1. MgZn5S3Se3 in P3m1, trigonal, +2.4% isotropic strain within the (0001) plane: DFT-PBEsol V/N 22.0 Å³ per atom
2. HfMoGe4 in C2/m, monoclinic, cell parameters taken from NbMoGe4: DFT (LDA) electronic density of states near the Fermi level (within about 0.2 eV) 0.311 states/eV per atom
3. Cu2HfSe3 in C2/m: MS-PBEl theoretical E_gap 0.63 eV
4. Ca4Zn in I4/mmm, tetragonal, cell parameters taken from Sr4Zn: DFT-r2SCAN electronic density of states near the Fermi level (within about 0.2 eV) 1.071 states/eV per atom
5. HfTa3Pt8 in Immm, orthorhombic: DFT-r2SCAN ΔH_f -0.90 eV/atom
6. Ta2P3 in P-6m2, hexagonal: DFT-PBEsol electronic density of states near the Fermi level (within about 0.2 eV) 0.506 states/eV per atom, modulus of rigidity (Hill average) 86.17 GPa, Hill Young's modulus E_H 219.5 GPa, elastic stiffness coefficient c11 215.9 GPa, elastic stiffness coefficient c12 75.96 GPa, elastic stiffness coefficient c13 143.8 GPa
7. Cu2CrAlO4 in C2/m: DFT-PBEsol (remark: doubtful) m_h* (harmonic average over directions) 2.972 m_e
8. BaAlGaSiSe6 in P1, triclinic: DFT (LDA) V/N 24.9 Å³ per atom
9. TaPd2Ni in P4/mmm, tetragonal, (001) biaxial strain, ε_∥ = -3.6%, ε_⊥ = 0: vdW-DF2 (remark: without LO-TO splitting) ω_max(Γ) 235 1/cm
10. In3BP4 in Pmm2, orthorhombic: DFT-r2SCAN CBM effective mass 0.30 m_e
11. ZrIBr2 in Ama2, orthorhombic: rev-vdW-DF2 (remark: doubtful: it includes the strain energy of another functional's geometry) ΔH_f -1.54 eV/atom
12. cubic Cu3N, +2.25% isotropic strain within the (001) plane: HISS V/N 14.3 Å³ per atom [experiment: unstrained Cu3N (Pm-3m): volume = 13.87 Å³/atom (diffraction)]
13. SrLaAuGa in F-43m, cubic: PET-OMat-S (machine-learned potential) ΔH_f -0.61 eV/atom
14. Zr8Co2NiPt in P422: DFT-HSE06 theoretical E_gap 0.00 eV
15. Al3AsSb2 in Imm2, orthorhombic, pressure: 3 GPa: DFT-r2SCAN minimum optical phonon frequency ω_min at the Γ point (imaginary modes negative) 67.23 1/cm, Tr(κ_L)/3 at room temperature 43.08 W m⁻¹ K⁻¹, κ_l,avg (300 K, no isotope scattering) 44.01 W m⁻¹ K⁻¹
16. LiTaN2 in I-42d, tetragonal: PET-MAD-S 1.6 (machine-learned potential) ΔH_f -1.20 eV/atom
17. Fe2AlV in Cmmm, orthorhombic: DFT-HSE06 V/N 11.3 Å³ per atom
18. Zr2Ta2Pt in I4/mmm, tetragonal: PET-OMAD-S (machine-learned potential) B_0 154 GPa
19. Li2CdSiSe2STe in Cm, monoclinic, (001) biaxial strain, ε_∥ = +2.4%, ε_⊥ = 0: DFT-PBEsol static ε_r 9.6
20. half-Heusler NbFeSb, -2% isotropic strain within the (001) plane: DFT-PBEsol theoretical lowest direct band-gap energy E_dir 1.211 eV
21. SnPtS4 in P3m1, 1 + 1 superlattice: B3LYP theoretical E_gap 1.98 eV
22. Y2NiZnSi2 in Pmm2, orthorhombic: PET-OMat-S (machine-learned potential) minimum optical phonon frequency ω_min at the Γ point (imaginary modes negative) 112.2 1/cm
23. Sr3Mn2O8 in R-3m: DFT-r2SCAN net spin moment 0.31 Bohr magnetons per atom
24. V3Si2 in P4/mbm, tetragonal: PET-MAD-S 1.6 (machine-learned potential) V/N 13.0 Å³ per atom
25. HfPt3S8 in P-3m1, trigonal, -3% isotropic strain within the (0001) plane: HSE06+D3(BJ) theoretical lowest direct band-gap energy E_dir 1.662 eV, strain energy per atom 25.23 meV per atom, average in-plane stress (tensile positive) -7.404 GPa
26. AlAu in P-6m2, hexagonal, periodic 3/3 multilayer: CHGNet 0.3.0 (machine-learned potential) V/N 17.5 Å³ per atom
27. Li2BaSe2 in I4/mmm, tetragonal: rSCAN m_h* (harmonic average over directions) 0.644 m_e
28. Ba2SrV2O8 in R-3m: r²SCAN+D3(BJ) relative permittivity ε_r (electronic contribution, averaged over directions) 3.653, polarization-averaged long-wavelength refractive index 1.911, birefringence n_∥ − n_⊥ relative to the optic axis 0.027
29. Sr2TeBr2 in R-3m, rhombohedral, +1.5% strain applied along the [0001] axis: r²SCAN+D3(BJ) minimum optical phonon frequency ω_min at the Γ point (imaginary modes negative) 53.84 1/cm
30. Zn2SnGePAs3 in P1, triclinic: DFT-r2SCAN ΔH_f -0.25 eV/atom
31. MnCo in Pmma, orthorhombic: DFT-HSE06 V/N 9.8 Å³ per atom
32. BeZn4SeTe4 in Imm2, orthorhombic, +0.75% isotropic strain within the (001) plane: DFT-PBEsol (remark: without LO-TO splitting) ω_max(Γ) 444 1/cm